Computed values

Q: What does HSE06+D3 give for GaIn7Sb8 [P-4m2]?
A: The theoretical band gap including spin-orbit coupling is 0.36 eV, the density is 5.88 g/cm3 and the ΔE vs. competing phases is 6 meV/atom.

In the lab, In3CuSe5 (phase not stated) shows a band gap of 1.23 eV.
Q: What does r2SCAN's bands with HSE06's correction to the gap (with spin-orbit coupling) give for In3CuSe5 [P1] (temperature: 300, carriers: electrons, doping: 19)?
A: The theoretical band gap including spin-orbit coupling is 1.15 eV.

Task: estimate the r2SCANh result for HgBe15Te8S8 [C2].
Answer: theoretical band gap including spin-orbit coupling 2.84 eV, density 4.46 g/cm3 and ΔE vs. competing phases 115 meV/atom

Task: estimate the r2SCANh result for La12Bi3TaO28 [C2/m].
Answer: theoretical band gap including spin-orbit coupling 3.01 eV, density 7.03 g/cm3 and ΔE vs. competing phases 2 meV/atom

Task: estimate the r2SCAN's bands with HSE06's correction to the gap (with spin-orbit coupling) result for PSe [P21/c] (temperature: 300, carriers: electrons, doping: 19).
Answer: theoretical band gap including spin-orbit coupling 2.88 eV

Q: What does HSE give for Nb4Ta4CuAg7O24 [I4mm]?
A: The theoretical band gap including spin-orbit coupling is 1.75 eV, the density is 7.65 g/cm3 and the ΔE vs. competing phases is 75 meV/atom.

Q: What does r2SCAN+U give for Cr7Ba8SbF40 [P1]?
A: The theoretical band gap including spin-orbit coupling is 3.54 eV.

Q: What does HSE give for Ga10CaO16 [R3m]?
A: The theoretical band gap including spin-orbit coupling is 3.71 eV.

Q: What does r2SCANh give for Mg4Ga7AlSn4N16 [I-4]?
A: The theoretical band gap including spin-orbit coupling is 2.48 eV, the density is 5.49 g/cm3 and the ΔE vs. competing phases is 48 meV/atom.

Task: estimate the HSE result for Ga4NdLa3O12 [Pm] (remark: 4f levels left out).
Answer: theoretical band gap including spin-orbit coupling 5.47 eV

Task: estimate the HSE result for Ti8Pb7GeO32 [Fmm2].
Answer: theoretical band gap including spin-orbit coupling 2.74 eV, density 7.15 g/cm3 and ΔE vs. competing phases 102 meV/atom

Q: What does B3LYP give for Ti15ZrPb8O48 [Cm]?
A: The theoretical band gap including spin-orbit coupling is 2.50 eV, the density is 6.01 g/cm3 and the ΔE vs. competing phases is 60 meV/atom.

Q: What does HSE give for AlIn7Se20 [Cm]?
A: The theoretical band gap including spin-orbit coupling is 1.69 eV.

Q: What does r2SCANh give for In16CdSr15O40 [P1]?
A: The theoretical band gap including spin-orbit coupling is 2.09 eV, the density is 5.84 g/cm3 and the ΔE vs. competing phases is 58 meV/atom.

Task: estimate the r2SCANh result for CdBe15Si16As16P16 [P1].
Answer: theoretical band gap including spin-orbit coupling 1.74 eV, density 3.45 g/cm3 and ΔE vs. competing phases 17 meV/atom

Task: estimate the HSE result for VBi25O40 [C2].
Answer: theoretical band gap including spin-orbit coupling 2.67 eV

Q: What does HSEsol give for Be7MgAg16Si8Te32 [I-4]?
A: The theoretical band gap including spin-orbit coupling is 1.51 eV, the density is 5.78 g/cm3 and the ΔE vs. competing phases is 2 meV/atom.

Task: estimate the HSE result for In7Zn8BP8S8 [P1].
Answer: theoretical band gap including spin-orbit coupling 1.90 eV, density 4.37 g/cm3 and ΔE vs. competing phases 95 meV/atom

Q: What does r2SCANh give for Al8In23LuP32 [P-42m]?
A: The theoretical band gap including spin-orbit coupling is 2.25 eV, the density is 4.30 g/cm3 and the ΔE vs. competing phases is 34 meV/atom.

Q: What does HSE give for Fe3MnBi4O12 [P1]?
A: The theoretical band gap including spin-orbit coupling is 2.60 eV.

Q: What does HSE give for CdHgCa14O16 [P4/mmm]?
A: The theoretical band gap including spin-orbit coupling is 2.74 eV, the density is 4.26 g/cm3 and the ΔE vs. competing phases is 22 meV/atom.

Experimentally, SnZnP14 (Pnma) has a band gap of 1.6 eV.
Task: estimate the HSE result for SnZnP14 [Pnma].
Answer: theoretical band gap including spin-orbit coupling 1.90 eV and density 3.01 g/cm3

Task: estimate the r2SCANh result for Al16Ga15ScAs32 [I-42m].
Answer: theoretical band gap including spin-orbit coupling 1.87 eV, density 4.45 g/cm3 and ΔE vs. competing phases 28 meV/atom

Q: What does HSE06+D3 give for In7GaSb24S48 [Cm]?
A: The theoretical band gap including spin-orbit coupling is 1.90 eV, the density is 4.56 g/cm3 and the ΔE vs. competing phases is 114 meV/atom.

Q: What does r2SCANh give for Al24Sc7LaN32 [Cmm2]?
A: The theoretical band gap including spin-orbit coupling is 3.61 eV, the density is 3.48 g/cm3 and the ΔE vs. competing phases is 239 meV/atom.

Q: What does r2SCANh give for SnZn15Ge16As8P24 [P1]?
A: The theoretical band gap including spin-orbit coupling is 0.69 eV, the density is 4.52 g/cm3 and the ΔE vs. competing phases is 40 meV/atom.

Q: What does r2SCANh give for Bi3InTa12O36 [Cm]?
A: The theoretical band gap including spin-orbit coupling is 3.98 eV, the density is 8.82 g/cm3 and the ΔE vs. competing phases is 32 meV/atom.

Task: estimate the HSE06+D3 result for Ti12MgPb7O32 [Cm].
Answer: theoretical band gap including spin-orbit coupling 2.76 eV, density 6.23 g/cm3 and ΔE vs. competing phases 64 meV/atom

Q: What does r2SCANh give for Ba8Sr8ZrTi15O48 [I4mm]?
A: The theoretical band gap including spin-orbit coupling is 3.14 eV, the density is 5.62 g/cm3 and the ΔE vs. competing phases is 8 meV/atom.

Task: estimate the r2SCANh result for Ag16GaAl15Se8S24 [P1].
Answer: theoretical band gap including spin-orbit coupling 2.88 eV, density 4.25 g/cm3 and ΔE vs. competing phases 7 meV/atom

In experiments on Bi6Ca4O13 (Amm2), the band gap is 2.82 eV (powder, diffuse reflectance).
Task: estimate the HSE result for Bi6Ca4O13 [Amm2].
Answer: theoretical band gap including spin-orbit coupling 2.87 eV, density 7.15 g/cm3 and ΔE vs. competing phases 12 meV/atom

Q: What does r2SCANh give for NbTa7Rh8Sr16O48 [I4/m]?
A: The theoretical band gap including spin-orbit coupling is 2.49 eV, the density is 7.27 g/cm3 and the ΔE vs. competing phases is 1 meV/atom.